Computed values

PtAg5 (P-62m) by EAM (force field) (remark: without LO-TO splitting) → highest Γ-point phonon frequency 182 cm⁻¹
orthorhombic SiSe$_2$, (001) biaxial strain, ε = -1.5% by DFT-LDA (remark: without LO-TO splitting) → highest Γ-point phonon frequency 501 cm⁻¹ [measured: unstrained SiSe2 (bulk chain structure of edge-sharing tetrahedra, Ibam): highest zone-centre phonon 515 cm⁻¹ (Raman)]
Fe-Ru-Zn compound Fe$_2$Ru$_9$Zn (No. 123) by PET-OMat-S (machine-learned potential) (remark: without LO-TO splitting) → highest Γ-point phonon frequency 240 cm⁻¹
Be3 Hg1 S3 Se1 (No. 25) by DFT (PBEsol) (remark: without LO-TO splitting) → highest Γ-point phonon frequency 607 cm⁻¹
Zr-Ru-Cu compound Zr$_3$Ru$_2$Cu (No. 123) by MACE-MPA-0 (machine-learned potential) (remark: without LO-TO splitting) → highest Γ-point phonon frequency 201 cm⁻¹
Co-Pt-Ni compound Co$_5$Pt$_4$Ni (No. 47) by MACE-MPA-0 (machine-learned potential) (remark: without LO-TO splitting) → highest Γ-point phonon frequency 241 cm⁻¹
Ta-Au compound Ta$_5$Au$_7$ (No. 12) by MACE-MPA-0 (machine-learned potential) (remark: without LO-TO splitting) → highest Γ-point phonon frequency 133 cm⁻¹
Hf4CrFe3 (P4/mmm) by PET-OMat-S (machine-learned potential) (remark: without LO-TO splitting) → highest Γ-point phonon frequency 238 cm⁻¹
ordered Cd$_{0.8}$Zn$_{0.2}$S$_{0.6}$Te$_{0.4}$ (No. 8) by Stillinger-Weber (force field) (remark: without LO-TO splitting) → highest Γ-point phonon frequency 411 cm⁻¹
Sr$_2$AlNbO$_6$ (strontium aluminum niobium oxide) (No. 12) by SevenNet-0 (machine-learned potential) (remark: without LO-TO splitting) → highest Γ-point phonon frequency 816 cm⁻¹
Lu-Ir-In compound Lu$_5$IrIn$_4$ (No. 123) by PET-OMat-S (machine-learned potential) (remark: without LO-TO splitting) → highest Γ-point phonon frequency 136 cm⁻¹
Zr-V-Mn compound ZrV$_6$Mn$_2$ (No. 12) by PET-OMat-S (machine-learned potential) (remark: without LO-TO splitting) → highest Γ-point phonon frequency 296 cm⁻¹
Zr3CP (Cmcm) by DFT (PBEsol) (remark: without LO-TO splitting) → highest Γ-point phonon frequency 627 cm⁻¹
Ti-V-Mn compound TiV$_3$Mn$_8$ (No. 115) by PET-OMat-S (machine-learned potential) (remark: without LO-TO splitting) → highest Γ-point phonon frequency 379 cm⁻¹
CaYSe$_2$ (calcium yttrium selenide) (No. 166) by SevenNet-l3i5 (machine-learned potential) (remark: without LO-TO splitting) → highest Γ-point phonon frequency 193 cm⁻¹
Ni-Ag-Cu-Al compound Ni$_4$AgCuAl$_2$ (No. 166) by PET-OMat-S (machine-learned potential) (remark: without LO-TO splitting) → highest Γ-point phonon frequency 300 cm⁻¹
La$_2$NiHgO$_6$ (lanthanum nickel mercury oxide) (No. 148) by CHGNet 0.3.0 (machine-learned potential) (remark: without LO-TO splitting) → highest Γ-point phonon frequency 491 cm⁻¹
Sc$_2$BiSe (scandium bismuth selenide) (No. 160) by PET-MAD-S 1.6 (machine-learned potential) (remark: without LO-TO splitting) → highest Γ-point phonon frequency 218 cm⁻¹
Ge1 O2 (No. 14) by r2SCAN meta-GGA (remark: without LO-TO splitting) → highest Γ-point phonon frequency 1049 cm⁻¹ [measured: Ge1 O2 (rutile-type, P42/mnm): highest zone-centre phonon 873 cm⁻¹ (300 K, micro-Raman spectroscopy)]
Ti-Co-Ni-Zn compound TiCoNiZn (No. 216) by HSEsol (remark: without LO-TO splitting) → highest Γ-point phonon frequency 276 cm⁻¹
Mg-Sc-Al compound Mg$_3$Sc$_4$Al (No. 123) by DFT (PBEsol) (remark: without LO-TO splitting) → highest Γ-point phonon frequency 275 cm⁻¹
Rh1 S1 Sb1 (No. 31) by PET-MAD-S 1.6 (machine-learned potential) (remark: without LO-TO splitting) → highest Γ-point phonon frequency 328 cm⁻¹
Ge1 In1 P1 (No. 160) by PET-OMat-S (machine-learned potential) (remark: without LO-TO splitting) → highest Γ-point phonon frequency 291 cm⁻¹
Y$_2$GdScS$_6$ (yttrium gadolinium scandium sulfide) (No. 12) by SevenNet-0 (machine-learned potential) (remark: without LO-TO splitting) → highest Γ-point phonon frequency 305 cm⁻¹
Ag2 Ba2 S2 Se1 (No. 12) by MACE-MPA-0+D3(BJ) (machine-learned potential) (remark: without LO-TO splitting) → highest Γ-point phonon frequency 237 cm⁻¹
Pt-Cu compound Pt$_4$Cu$_3$ (No. 146) by MEAM (force field) (remark: without LO-TO splitting) → highest Γ-point phonon frequency 186 cm⁻¹
Ag-Cu-Co-Sn compound AgCuCoSn (No. 47) by PET-OMAD-S (machine-learned potential) (remark: without LO-TO splitting) → highest Γ-point phonon frequency 219 cm⁻¹
WAs$_4$ (tungsten arsenide) (No. 15) by DFT (PBEsol) (remark: without LO-TO splitting) → highest Γ-point phonon frequency 298 cm⁻¹
C$_{24}$H$_{15}$F$_6$O$_8$NS$_8$ (No. 2) by rVV10 (remark: without LO-TO splitting) → highest Γ-point phonon frequency 3154 cm⁻¹
SrZnC2O6 (R-3) by MACE-MPA-0 (machine-learned potential) (remark: without LO-TO splitting) → highest Γ-point phonon frequency 1359 cm⁻¹
Cd2InVAs4 (I-4) by PET-OMat-S (machine-learned potential) (remark: without LO-TO splitting) → highest Γ-point phonon frequency 310 cm⁻¹
Fe9Al2Zn (P-3m1) by DFT (PBEsol) (remark: without LO-TO splitting) → highest Γ-point phonon frequency 380 cm⁻¹